[PET-OMat-S (machine-learned potential)] NiAs-type SnCu, (10-10) facet, 7.3 Å thick film: specific surface energy = 0.69 J/m²
[GFN1-xTB (tight binding)] rhombohedral In₅P₄As in R3m, No. 160: G_VRH = 22.66 GPa, E_Hill = 60.86 GPa, elastic constant C11 = 99.60 GPa, elastic constant C12 = 49.76 GPa, elastic constant C13 = 44.16 GPa, elastic constant C33 = 105.5 GPa
[DFT-PBE] orthorhombic palladium monogermanide, Si-on-Ge substitution, 12.5% Si doping (remark: doubtful: differences from other cells or methods may come from unequal k-meshes, smearings or other settings): average DOS within approximately ±0.4 eV of the Fermi level = 0.306 states/eV per atom
[DFT-PBE] tetragonal LiMnAsO₄ (lithium manganese arsenate) in I-4, No. 82: bulk modulus B = 50 GPa
[HSE06@PBE] HfSSe in P3m1, sheet, 2 layers: calculated bandgap = 1.44 eV
[PET-OMAD-S (machine-learned potential)] hexagonal Sc₂AgTiN₄ in P-6m2, No. 187, neutral Ti-on-Ag antisite, 32-atom simulation cell, with respect to the elemental phases: E_f = -7.58 eV
[r²SCAN+D3(BJ)] hexagonal TaMo₃S₈ in P-6m2, No. 187, As-on-S substitution (site 1 of 4), substitution level 1/24: a-axis length = 3.208 Å, length of lattice vector c = 24.67 Å, average distance from the dopant site to its 3 nearest neighbors = 2.606 Å, volumetric strain based on volume per atom = 0.431 %
[DFT-PBEsol] trigonal InGaAsSb in P3m1, No. 156, (11-20) facet, 4.3 Å thick film: specific surface energy = 0.34 J/m²
[DFT-PBE] orthorhombic TaW₂MoP₄ in Pmm2, No. 25, Nb-on-W substitution (site 2 of 2), 25% Nb doping: average DOS within approximately ±0.4 eV of the Fermi level = 0.424 states/eV per atom
[PBE+D3] trigonal diindium trisulfide in P-3m1, No. 164, two-dimensional (2D) nanosheet, 2 monolayers: calculated bandgap = 0.81 eV [experiment: In2S3 (γ, P-3m1): optical gap = 1.44 eV (300 K, Sb-doped, absorption)]
[optB86b-vdW] ScB3O6 in C2, Pb substituting for Sc, 1 in 4: total spin magnetic moment of the cell = 1 Bohr magnetons, maximum spin magnetic moment on a single atom = 0.252 Bohr magnetons
[r²SCAN+D3(BJ)] θ-Al₂Cu in I4/mcm, No. 140: average DOS within approximately ±0.2 eV of the Fermi level = 0.316 states/eV per atom
[PBE+D3(BJ)] Al₂TeSe, As-on-Te substitution (site 3 of 3) in a sheet, 16.7% As doping: ionisation energy = 5.08 eV
[DFT-PBEsol] AuAlS3 in Cc, (010) surface, 16.9 Å film: E_vac − E_CBM = 5.59 eV
[DFT (r2SCAN)] monoclinic MnMoO₄ (manganese(II) molybdate) in P2/c, No. 13, neutral missing Mo atom, 24-atom simulation cell (remark: not the ground state): total spin magnetic moment of the cell = 14 Bohr magnetons, maximum spin magnetic moment on a single atom = 2.860 Bohr magnetons
[DFT (LDA)] CsI in Fm-3m, (001) surface, 11.7 Å film: calculated Eg^dir = 3.870 eV [experiment: bulk CsI (B2 (CsCl-type), Pm-3m): band gap = 6.3 eV]
[DFT-PBEsol] W₃TeSe₅, two-dimensional (2D) nanosheet: mean nearest-neighbor separation = 2.543 Å, thickness excluding van der Waals radii = 3.564 Å, a-axis length = 5.723 Å, average distance from Te to its 3 nearest neighbors = 2.705 Å, average distance from Se to its 3 nearest neighbors = 2.525 Å
[DFT-PBEsol] monoclinic Sc₃InN₄ in C2/m, No. 12, Ga-on-In substitution, substitution level 1/4: substitution energy = -0.49 eV
[RPBE] hexagonal WN₂ (tungsten dinitride) in P6₃/mmc, No. 194: calculated bandgap = 1.21 eV
[DFT-PBE] orthorhombic nickel monogermanide in Pnma, No. 62: a-axis length = 5.394 Å, b lattice parameter = 3.485 Å, length of lattice vector c = 5.841 Å, calculated density = 7.944 g/cm3, mean nearest-neighbor separation = 2.353 Å, minimum nearest-neighbour distance = 2.353 Å [experiment: a = 5.381, b = 3.428, c = 5.811 Å (on the paper's own axes)]
[hybrid DFT (HSE06)] monoclinic Ga₃AlS₆ in Cm, No. 8, (0 1 0) facet, 7.3 Å thick film (remark: doubtful: the cells may differ in a second way, such as a distortion that only some of them made, so their differences needn't come from the stated change): E_vac − E_CBM = 3.64 eV
[PBE+D3(BJ)] ZrSnS4 in P2/m, sheet, 2 layers (remark: doubtful: the gap is so narrow that the bands may be inverted): orientationally averaged effective hole mass (harmonic average) = 0.334 m_e
[DFT (r2SCAN)] h-TiAl₂, (0 1 0) facet, 6.1 Å thick film (remark: doubtful: it includes the strain energy of another functional's geometry): specific surface energy = 1.71 J/m²
[DFT-PBEsol] alpha-LiFeO2-type lithium indate, (0 0 1) facet, 9.5 Å thick film: E_vac − E_CBM = 4.35 eV